DFT results

When CrB in Cmcm is calculated with PBEsol, the volume is 8 Å³/atom. In the lab, it shows a volume of 8.50 Å³/atom (diffraction).
We ran PBEsol on Bi3 Fe2 Pt2 Sb1 Zr4 in C2 (remark: doubtful) and found that its mean electron effective mass is 2.01 m_e.
We ran SCAN+rVV10 on 3R graphite (carbon) (-1.6% equibiaxial strain in (0001)) and found that its energy relative to the unstrained cell is 19.30 meV/atom and its mean in-plane stress, positive in tension is -22.54 GPa.
When As2 Ba1 La1 Ni2 in P-3m1 is calculated with PBEsol, the lowest optical phonon at the zone centre (negative if imaginary) is 72.81 cm⁻¹.
When Ba2 Ge2 Rh1 Ru1 in P-4m2 (under uniaxial strain of +0.5% in the [100] direction) is calculated with PBEsol, the volume is 25 Å³/atom.
We ran B3LYP on Ca1 Co1 O8 S2 in C2/m and found that its volume is 13 Å³/atom.
When Ge1 Ru4 Sn1 Zn2 in P4/mmm is calculated with optB88-vdW, the formation energy is 0.0 eV/atom.
When B2AsP in P-4m2 is calculated with PBEsol, the calculated smallest direct gap is 1.225 eV.
We ran SevenNet-0 (machine-learned potential) on Cl1 Cs2 F1 in R-3m and found that its bulk modulus is 17 GPa.
We ran LDA on tetragonal silicon(IV) sulfide in I-42d (+1.6% equibiaxial strain in (110)) and found that its calculated smallest direct gap is 2.590 eV.
When C1 N3 Nb2 Ti2 in Pm is calculated with SevenNet-l3i5 (machine-learned potential), the shear modulus (Hill average) is 135.6 GPa, the Young's modulus (Hill average) is 348.4 GPa, the Poisson's ratio (Hill average) is 0.285, the longitudinal speed of sound in a polycrystal is 8.346 km/s, the transverse speed of sound in a polycrystal is 4.580 km/s and the elastic Debye temperature is 688.3 K.
We ran HSE06 on Al1 Mg1 Zr2 in P4/mmm and found that its density of states within about 0.2 eV of the Fermi level is 0.747 states/eV per atom and its mean Fermi velocity is 3.491 10⁵ m/s.